- sphalerite-type CdSe, +1% uniaxial strain parallel to [110]: r2SCAN meta-GGA average volume per atom 29.0 Å^3/atom [measured: unstrained CdSe (P63mc): volume = 28.05 Å³/atom (diffraction)]
- RbLi2InBr5Cl in P1: DFT (PBEsol) bulk modulus K 14 GPa
- WZ InP, +1.5% uniaxial strain parallel to [1$\bar{1}$00]: GFN1-xTB (tight binding) lowest zone-centre optic mode frequency (negative when imaginary) 46.25 cm^-1
- Cu$_{5}$SbTi in P4/mmm, no. 123: DFT-LDA near-Fermi-level density of states (DOS, window half-width ≈ 0.2 eV) 0.706 states/eV per atom